First-principles data

TiS in P-6m2, +2% uniaxial strain along [0001]; DFT-r2SCAN; lowest optical phonon at the zone centre (negative if imaginary) 302.4 cm⁻¹
hexagonal Sn$_{3}$CuIn$_{2}$ in P6$_{3}$/mmc; MACE-MPA-0 (machine-learned potential); lowest optical phonon at the zone centre (negative if imaginary) 23.14 cm⁻¹
orthorhombic NbZrSi$_{2}$ in Pmmm, at 7.5 GPa; PET-OMAD-S (machine-learned potential); lowest optical phonon at the zone centre (negative if imaginary) -47.23 cm⁻¹
tetragonal ScMgSe$_{2}$I in I$\bar{4}$m2, at 6 GPa; DFT (LDA); lowest optical phonon at the zone centre (negative if imaginary) -43.35 cm⁻¹
SnSi2 in I-4m2, -1.6% biaxial strain in the (110) plane; DFT-PBEsol; lowest optical phonon at the zone centre (negative if imaginary) 59.33 cm⁻¹
heazlewoodite-type Ni$_{3}$Se$_{2}$; CHGNet 0.3.0 (machine-learned potential); lowest optical phonon at the zone centre (negative if imaginary) 95.04 cm⁻¹
Mg2Zn3STe4 in Cm; PET-MAD-S 1.6 (machine-learned potential); lowest optical phonon at the zone centre (negative if imaginary) 42.53 cm⁻¹
KSe3Cl in R3m; DFT (LDA); lowest optical phonon at the zone centre (negative if imaginary) -36.34 cm⁻¹
Mg3As2 in P-3m1, on the lattice of Mg3Sb2; PET-OMAD-S (machine-learned potential); lowest optical phonon at the zone centre (negative if imaginary) -60.12 cm⁻¹
tetragonal BiCuMgBr in P4/mmm; PET-OMat-S (machine-learned potential); lowest optical phonon at the zone centre (negative if imaginary) -62.94 cm⁻¹
rhombohedral Ge$_{3}$Si in R$\bar{3}$m; Tersoff (force field); lowest optical phonon at the zone centre (negative if imaginary) 76.30 cm⁻¹
tetragonal NiCo$_{2}$Fe$_{3}$ in P4/mmm; DFT-PBE; lowest optical phonon at the zone centre (negative if imaginary) 130.7 cm⁻¹
rhombohedral MgSiN$_{2}$ in R3m; DFT-PBE; lowest optical phonon at the zone centre (negative if imaginary) 203.7 cm⁻¹; mean electronic relative permittivity 4.816
cubic PdPtSi in F$\bar{4}$3m; rev-vdW-DF2; lowest optical phonon at the zone centre (negative if imaginary) 173.6 cm⁻¹
trigonal Mg$_{6}$S$_{2}$Se$_{3}$Te in P3m1; PET-MAD-S 1.6 (machine-learned potential); lowest optical phonon at the zone centre (negative if imaginary) 31.37 cm⁻¹
tetragonal SnGeO$_{2}$ in P4/nmm, +1.5% biaxial strain in the (001) plane; rev-vdW-DF2; lowest optical phonon at the zone centre (negative if imaginary) -72.41 cm⁻¹
alpha-quartz GeO$_{2}$; DFT-PBEsol; lowest optical phonon at the zone centre (negative if imaginary) 120.4 cm⁻¹; mean electronic relative permittivity 3.176; vs expt.: GeO2 (P42/mnm): electronic permittivity 4.4 (along c)
rhombohedral ZnCdO$_{2}$ in R3m, +3% uniaxial strain along [0001], other dimensions held; DFT-PBE; lowest optical phonon at the zone centre (negative if imaginary) 68.92 cm⁻¹
trigonal Al$_{2}$PSb in P3m1, -0.5% uniaxial strain along [11-20]; PET-OMAD-S+D3(BJ) (machine-learned potential); lowest optical phonon at the zone centre (negative if imaginary) 61.05 cm⁻¹
trigonal Ge$_{5}$Si$_{3}$ in P3m1, -3.6% uniaxial strain along [0001]; DFT-PBE; lowest optical phonon at the zone centre (negative if imaginary) 47.87 cm⁻¹
tetragonal NbWO$_{4}$ in P$\bar{4}$2$_{1}$m; CHGNet 0.3.0 (machine-learned potential) (remark: doubtful: it relaxed to a cell whose proportions differ from the given one's by over 8%); lowest optical phonon at the zone centre (negative if imaginary) 69.39 cm⁻¹
orthorhombic MoNb in Cmmm, +3% biaxial strain in the (100) plane; PET-OMat-S (machine-learned potential); lowest optical phonon at the zone centre (negative if imaginary) 169.8 cm⁻¹
GaBPSb in P3m1, +0.8% biaxial strain in the (10-10) plane; PET-MAD-S 1.6 (machine-learned potential); lowest optical phonon at the zone centre (negative if imaginary) 85.53 cm⁻¹
trigonal Ru$_{2}$W in P$\bar{3}$m1, on the lattice of WMo2; PET-OMat-S (machine-learned potential); lowest optical phonon at the zone centre (negative if imaginary) -90.58 cm⁻¹